First-principles data

According to DFT (PBEsol), Sc2GaAl2N5 (Imm2) has a cell volume per atom of 12.1 Å^3/atom.

According to DFT (PBE), C3NbSi2 (Imm2) has a density of electronic states g(E) within roughly 0.2 eV on either side of the Fermi level of 0.415 states/eV per atom.

According to SevenNet-0 (machine-learned potential), Hf7Sr (Pmm2) (+0.75% biaxial strain in the (001) plane) (remark: doubtful: it relaxed to a cell whose proportions differ from the given one's by over 8%) has an energy difference ΔE with respect to the unstrained lattice of 0.593 meV/atom and a half-trace of the in-plane stress tensor (compression negative) of 0.529 GPa.

According to HSE06@PBE, Mo2S3Se (P3m1) has a computed band gap Eg of 1.17 eV. In experiments on Mo2S3Se (alloy, P63/mmc), the optical gap is 1.79 eV (1 layer, photoluminescence).

According to DFT (PBE), a sheet of WS2 (+2% biaxial strain in its plane) has a conduction band minimum below the vacuum level of 4.24 eV.

According to r2SCAN+rVV10, O8TaTi2Y (I-4m2) (remark: doubtful: it includes the strain energy of another functional's geometry) has a ΔEf of -3.34 eV per atom.

According to DFT (PBEsol), Fe2Mn (C2/m) (+2.4% uniaxial strain along [001], other dimensions held) has an average nearest-neighbor distance ⟨dNN⟩ of 2.435 Å, a shortest Mn–neighbor distance in the first coordination shell of 2.454 Å and a maximum first-shell Mn–neighbour separation r_max of 2.521 Å.

According to DFT (PBEsol), Al3InO6 (R32) (-1% biaxial strain in the (0001) plane) has a cell volume per atom of 9.4 Å^3/atom.

According to r2SCAN meta-GGA, C7Hf6Ta (R-3m) has a cell volume per atom of 12.2 Å^3/atom.

According to DFT (PBEsol), Si (Pm-3m) (at 5 GPa) has a computed band gap Eg of 0.00 eV. In experiments on Si (diamond, Fd-3m) at ambient pressure, the band gap is 1.11 eV (298 K).

According to PBE+D3(BJ), KLaO6Sn2 (P4/mmm) (+1.5% uniaxial strain along [001]) has a CBM effective mass of 0.19 m_0.

At the PBE0@PBE level, AlGaSb2 (R3m) (+1.12% shear strain between [1-100] and [11-20]) shows a computed min. direct gap of 1.469 eV.

According to PBE+U, BiLi3Ni2O6 (C2/m) has a lattice parameter along the a axis of 5.311 Å, a unit-cell edge length b of 9.243 Å, a cell length c of 5.238 Å and a β (conventional cell) of 109.0 deg.

According to DFT (PBEsol), Y4Ti3SnO14 (R-3m) has a CBM effective mass of 1.52 m_0.

At the TPSS level, CdZnS2 (P3m1) shows a hole eff. mass (directional harmonic avg.) of 0.442 m_0.

According to rVV10, C3Ge2Si4Ta (P3m1) has a density of electronic states g(E) within roughly 0.2 eV on either side of the Fermi level of 0.296 states/eV per atom.